Calculated properties

Nb2WMo (Cmm2); PBE; volume: 16.9 Å³/atom
NbBiLi$_2$O$_6$ (R-3, No. 148); MACE-MPA-0 (machine-learned potential); volume: 11.9 Å³/atom
chalcopyrite MgSiAs2 (I-42d); WC; volume: 23.8 Å³/atom
α-lithium gallium oxide; PBE; volume: 9.3 Å³/atom [observed: LiGaO2 (Pna21): volume = 10.75 Å³/atom (diffraction)]
silicon(IV) selenide (I-42d, No. 122); PET-OMat-S (machine-learned potential); volume: 27.8 Å³/atom [observed: SiSe2 (Ibam): volume = 28.25 Å³/atom (diffraction)]
GeSiN$_2$O (P2$_1$, No. 4); SevenNet-0 (machine-learned potential); volume: 13.2 Å³/atom
Sb2STe2 (R3m); PET-MAD-S 1.6+D3(BJ) (machine-learned potential); volume: 29.5 Å³/atom
V$_2$Ti$_2$Si$_3$Ge (Fmm2, No. 42); PBEsol; volume: 14.0 Å³/atom
ordered Zn$_{0.75}$Cd$_{0.25}$Te (P-43m, No. 215); PBEsol; volume: 29.2 Å³/atom
Y166 (P6/mmm, No. 191); MACE-MPA-0 (machine-learned potential); volume: 18.5 Å³/atom
double perovskite TaLa$_2$LiO$_6$; PBEsol; volume: 12.7 Å³/atom
Ruddlesden-Popper Ba2SnO4 (I4/mmm); rigid-ion Morse (force field); volume: 16.4 Å³/atom [observed: volume = 16.17 Å³/atom (diffraction)]